Crystal  Space group  System  Theory  Remark  Result  measured
trigonal SnHf2SSe5  P3m1, no. 156  -  r2SCAN+D3(BJ)  -  cell length a 3.754 Å; lattice constant c 18.53 Å  -
monoclinic Sn3Ir2  C2/c, no. 15  -  GGA-PBEsol  -  cell volume per atom 21.3 Å^3/atom  -
tetragonal ZnMgSrGe2(100) slab  I-4m2, no. 119  8.8 Å thick film  PET-MAD-S 1.6 (machine-learned potential)  -  surface energy σ 0.97 J/m2  -
Cu8In3Sn  P3m1  -  GGA-PBEsol  -  DOS within ~0.4 eV of E_F 0.269 states/eV per atom  -
rhombohedral Al3WHf2  R-3m, no. 166  -  r2SCAN+SOC  -  cell volume per atom 17.4 Å^3/atom  -
rhombohedral Al5Co2(11-20) slab  R-3m, no. 166  4.1 Å thick film  EAM (force field)  -  surface energy σ 1.37 J/m2  -
hexagonal Co3Mn(11-20) slab  P-6m2, no. 187  7.3 Å thick film  r²SCAN  -  DOS within ~0.2 eV of E_F 0.734 states/eV per atom; spin polarization around the Fermi energy -55.69 %; highest spin moment of any atom 4.125 Bohr magnetons  -
Sr2PbO4-type SnCd2O4  -  -  r²SCAN  -  cell volume per atom 12.7 Å^3/atom  volume = 12.51 Å³/atom (diffraction)
cubic ZrSc6S8  Fm-3m, no. 225  substitutional Se impurity at the S site (6-fold site), 1 out of 32  PET-OMat-S (machine-learned potential)  -  ΔE_sub 0.72 eV  -
triclinic Si3GeS4Se4  P1, no. 1  -  SevenNet-l3i5+D3(BJ) (machine-learned potential)  -  cell volume per atom 24.4 Å^3/atom  -
orthorhombic Ta2BaNaO6  Cmmm, no. 65  neutral missing O atom (site 2 of 2), supercell of 30 atoms  r2SCAN+D3(BJ)  -  DOS within ~0.4 eV of E_F 0.216 states/eV per atom  -
orthorhombic HgZn3S3Se  Amm2, no. 38  -  HSE  -  average electron effective mass 0.16 m_e  -
C15 Ir2Eu  -  -  r²SCAN  -  DOS within ~0.4 eV of E_F 2.261 states/eV per atom; spin polarization around the Fermi energy 78.20 %; highest spin moment of any atom 6.395 Bohr magnetons  -
tetragonal Ir5Cr  P4/mmm, no. 123  -  HSE  -  DOS within ~0.2 eV of E_F 0.633 states/eV per atom  -
tetragonal Hf3Si2  P4/mbm, no. 127  substitutional Pd impurity at the Si site, 6.25% Pd doping  r²SCAN  -  DOS within ~0.4 eV of E_F 0.638 states/eV per atom  -
monoclinic BiLaO2Se(110) slab  P2_1/m, no. 11  10.3 Å thick film  GGA-PBEsol  -  EA 3.08 eV  -
monoclinic PbGeI4  C2/m, no. 12  two-dimensional (2D) nanosheet, thickness of 4 layers  r2SCAN+rVV10  -  EA 3.82 eV  -
tetragonal Al2MgO4  I4_1/amd, no. 141  -  HSE  -  computed largest E_g near the Fermi energy 7.205 eV; computed gap between the highest occupied and lowest unoccupied levels 7.205 eV  -
Co3Al4  R-3m  (0001) surface, 19.2 Å film  HSE03  -  computed band gap 0.00 eV  -
cubic SnTi3  Pm-3m, no. 221  substitutional Rh impurity at the Ti site, 1 out of 24  GGA-PBEsol  -  ΔE_sub -0.34 eV  -
triclinic GaIn6As6Sb  P1, no. 1  neutral As interstitial, 28-site supercell, all Δμ = 0 relative to the elemental phases  SevenNet-l3i5 (machine-learned potential)  -  E_form 2.17 eV  -
monoclinic NbSe2  Cm, no. 8  substitutional Sb impurity at the Se site (site 2 of 2), 1 out of 24  r2SCAN+D3(BJ)  -  cell length a 5.970 Å; b-axis length 3.446 Å; lattice constant c 6.707 Å; mean distance between the dopant and its 3 nearest neighbours 2.899 Å; volumetric strain based on volume per atom -0.153 %  -
trigonal GaIn3Sc2N6  P3m1, no. 156  neutral Ga-on-In antisite defect (site 1 of 3), supercell of 36 atoms  DD-RSH-CAM  -  computed largest E_g near the Fermi energy 2.439 eV; computed gap between the highest occupied and lowest unoccupied levels 2.439 eV  -
4H-Ag  -  substitutional Ta (site 2 of 2), 1 out of 36  GGA-PBEsol  -  DOS within ~0.4 eV of E_F 0.356 states/eV per atom  -
orthorhombic Sc3C  Immm, no. 71  -  GGA-PBEsol  doubtful: it relaxed to a cell whose proportions differ from the given one's by over 8%  cell volume per atom 18.9 Å^3/atom  -
monoclinic AlIn3P3Sb  Cm, no. 8  neutral P-on-Al antisite defect, 32-site supercell, all Δμ = 0 relative to the elemental phases  vdW-DF3-opt2  doubtful: it includes the strain energy of another functional's geometry  E_form 2.22 eV  -
V3Cr2  I4/mmm  (001) surface, 21.8 Å film  r²SCAN  -  average distance from each atom to its closest neighbor 2.470 Å; film thickness (nucleus to nucleus) 20.05 Å; shortest nearest-neighbor distance 2.407 Å  -
tetragonal PtSr2NSb  P4/mmm, no. 123  -  r2SCAN+SOC  -  DOS within ~0.4 eV of E_F 0.278 states/eV per atom  -
rhombohedral WTi2Cr2C5  R-3m, no. 166  substitutional vanadium impurity at the W site, 1 out of 4  vdW-DF2  -  DOS within ~0.4 eV of E_F 0.546 states/eV per atom; spin polarization around the Fermi energy 22.82 %; total spin magnetic moment of the cell 10.03 Bohr magnetons; highest spin moment of any atom 1.363 Bohr magnetons  -
Nb4InC2P  P-6m2  (11-20) surface, 8.0 Å film  SevenNet-0 (machine-learned potential)  -  surface energy σ 1.93 J/m2  -
palmierite-type V2Sr3O8  -  substitutional Na impurity at the vanadium site, 1 out of 4  r²SCAN  -  cell length a 5.612 Å; lattice constant c 20.68 Å  -
rhombohedral MgSrSe2  R-3m, no. 166  substitutional Lu impurity at the Sr site, 1 out of 7  HSE  -  computed largest E_g near the Fermi energy 3.037 eV; computed gap between the highest occupied and lowest unoccupied levels 0.000 eV  -